Computed values

[MS2] MnNi6In (P4/mmm, tetragonal): N(E) within ~0.2 eV of EF = 0.480 states/eV per atom, spin polarisation near the Fermi level = -7.43 %, maximum local spin moment = 3.469 Bohr magnetons
[DFT (LDA)] Li2CdSiSe3Te (Cm, monoclinic), under 0.5 GPa pressure: calculated minimum direct band gap = 1.431 eV
[EAM (force field)] MoCo3 (Pmmn, orthorhombic) (remark: doubtful: it relaxed to a cell whose proportions differ from the given one's by over 8%): average volume per atom = 12.1 A^3/atom [measured: MoCo3 (P63/mmc): volume 11.69 Å³/atom (diffraction)]
[DFT-r2SCAN] Z-phase TaCrN (P4/nmm): bulk modulus K = 320 GPa